DFT-HSE06 gives AuCu₄In intermetallic [F4̄3m] a lowest optical phonon at the zone centre (negative if imaginary) of 64.06 cm⁻¹.
PET-OMAD-S (machine-learned potential) predicts that CuAlBi [P63mc] has a lowest optical phonon at the zone centre (negative if imaginary) of 23.83 cm⁻¹.
DFT-r2SCAN predicts that strontium metavanadate [C2/m] has a lowest optical phonon at the zone centre (negative if imaginary) of 86.66 cm⁻¹, a mean electronic relative permittivity of 4.553 and a long-wavelength refractive index (mean over directions) of 2.134.
As measured, unstrained ZnS (F-43m) has an electronic permittivity of 5.13. As measured, unstrained ZnS (zincblende, F-43m) has a refractive index of 2.37 (average index). SG4 gives wurtzite zinc sulfide ([0001], [11̄00] shear strain component = +2.25%) a lowest optical phonon at the zone centre (negative if imaginary) of 65.50 cm⁻¹, a mean electronic relative permittivity of 5.958 and a long-wavelength refractive index (mean over directions) of 2.441.
DFT-PBEsol gives BaPdCuGa [R3m] (+3% biaxial strain in the (0001) plane) a lowest optical phonon at the zone centre (negative if imaginary) of 44.78 cm⁻¹.
optPBE-vdW predicts that TaMnIrAl [F-43m] (-0.75% uniaxial strain along [111]) has a lowest optical phonon at the zone centre (negative if imaginary) of 162.7 cm⁻¹.
DFT-PBEsol gives Cd₃Zn₂S₃Se₂ [R3m] a lowest optical phonon at the zone centre (negative if imaginary) of 28.65 cm⁻¹.
DFT-r2SCAN gives chalcopyrite CuGaSe2 [I-42d] (-0.8% uniaxial strain along [100]) a lowest optical phonon at the zone centre (negative if imaginary) of 65.39 cm⁻¹.
DFT-PBEsol gives PtAu₂Cu₄ intermetallic [I4/mmm] a lowest optical phonon at the zone centre (negative if imaginary) of 40.05 cm⁻¹, a resistivity from phonons at 300 K (in the basal plane) of 6.210 μΩ cm, a resistivity from phonons at 300 K (along c) of 5.190 μΩ cm, an electron-phonon coupling constant λ of 0.166 and an electrons' mean free path at 300 K of 22.32 nm.
rVV10 predicts that 2H-tin disulfide (+0.8% equibiaxial strain in (101̄0)) has a lowest optical phonon at the zone centre (negative if imaginary) of 177.8 cm⁻¹.
PET-OMat-S (machine-learned potential) predicts that Sr₂ZnNAs [P2₁/m] has a lowest optical phonon at the zone centre (negative if imaginary) of 67.00 cm⁻¹, a mean lattice thermal conductivity at 300 K of 2.837 W/(m K) and a mean lattice thermal conductivity at 300 K with a single isotope of each element of 2.858 W/(m K).
DFT-PBEsol predicts that TiRuIrAl [F-43m] has a lowest optical phonon at the zone centre (negative if imaginary) of 215.1 cm⁻¹.
SevenNet-0 (machine-learned potential) gives Zr₂Pt₂GePb [R3m] a lowest optical phonon at the zone centre (negative if imaginary) of 47.71 cm⁻¹.
MACE-MPA-0 (machine-learned potential) predicts that InAlAsSb [Pmm2] (+1.2% uniaxial strain along [010]) has a lowest optical phonon at the zone centre (negative if imaginary) of 39.29 cm⁻¹.
GAM gives Sc₂O₂Se [P3̄m1] a lowest optical phonon at the zone centre (negative if imaginary) of 117.8 cm⁻¹.
PET-MAD-S 1.6 (machine-learned potential) predicts that AlB₃As₄ [R3m] has a lowest optical phonon at the zone centre (negative if imaginary) of 77.66 cm⁻¹.
DFT-PBEsol gives zinc oxide a lowest optical phonon at the zone centre (negative if imaginary) of 87.48 cm⁻¹.
DFT-HSE06 predicts that Co₂NiGa intermetallic [F4̄3m] has a lowest optical phonon at the zone centre (negative if imaginary) of 105.8 cm⁻¹.
DFT-HSE06 predicts that LaPdMnGe2 [I-4m2] (at 20 GPa) (remark: doubtful) has a lowest optical phonon at the zone centre (negative if imaginary) of 105.2 cm⁻¹.
DFT-r2SCAN gives In2Ga2AlAs5 [R3m] a lowest optical phonon at the zone centre (negative if imaginary) of 36.17 cm⁻¹, a mean lattice thermal conductivity at 300 K of 17.62 W/(m K), a lattice thermal conductivity across the c axis at 300 K of 20.38 W/(m K) and a mean lattice thermal conductivity at 300 K with a single isotope of each element of 17.75 W/(m K).
DFT-r2SCAN predicts that Zr2PdSb3 [P-4m2] has a lowest optical phonon at the zone centre (negative if imaginary) of 60.67 cm⁻¹.
DFT-HSE06 gives MgCd₃O₄ (magnesium cadmium oxide) [P4̄3m] a lowest optical phonon at the zone centre (negative if imaginary) of 86.86 cm⁻¹.
PET-OMat-S (machine-learned potential) predicts that Mg₃CuAl₃Si₂ (magnesium copper aluminum silicide) [P6̄2m] has a lowest optical phonon at the zone centre (negative if imaginary) of 157.2 cm⁻¹.
DFT-HSE06 predicts that Nb₂Mo₃ intermetallic [R3̄m] (2 GPa) has a lowest optical phonon at the zone centre (negative if imaginary) of 208.3 cm⁻¹.
PET-OMat-S (machine-learned potential) gives MgScPt intermetallic [Cmcm] (-4.5% equibiaxial strain in (001)) a lowest optical phonon at the zone centre (negative if imaginary) of 44.57 cm⁻¹.
HSEsol gives Ni₂CuGa intermetallic [P4/mmm] ([110], [001] shear strain component = +6.75%) a lowest optical phonon at the zone centre (negative if imaginary) of 151.6 cm⁻¹.
DFT-PBEsol gives W₅Nb₃ intermetallic [Pm] a lowest optical phonon at the zone centre (negative if imaginary) of 94.01 cm⁻¹, an electron-phonon coupling constant λ of 0.577 and an electrons' mean free path at 300 K of 3.232 nm.
DFT-HSE06 gives KNa₂TlBrCl₃ [Pm] (+3% biaxial (001) strain at constant perpendicular cell length) a lowest optical phonon at the zone centre (negative if imaginary) of 39.72 cm⁻¹.
DFT-PBEsol gives ReIr₃ intermetallic [P6₃/mmc] a lowest optical phonon at the zone centre (negative if imaginary) of 93.51 cm⁻¹.
SG4 predicts that Au₃In intermetallic [Pm3̄m] has a lowest optical phonon at the zone centre (negative if imaginary) of 59.07 cm⁻¹.
MACE-MPA-0 (machine-learned potential) predicts that CaSiP₂O₈ [C2/m] has a lowest optical phonon at the zone centre (negative if imaginary) of -46.53 cm⁻¹.
DFT-PBEsol predicts that HgCu₄ intermetallic [I4/m] (+2% strain along [110], no Poisson relaxation) has a lowest optical phonon at the zone centre (negative if imaginary) of 101.6 cm⁻¹.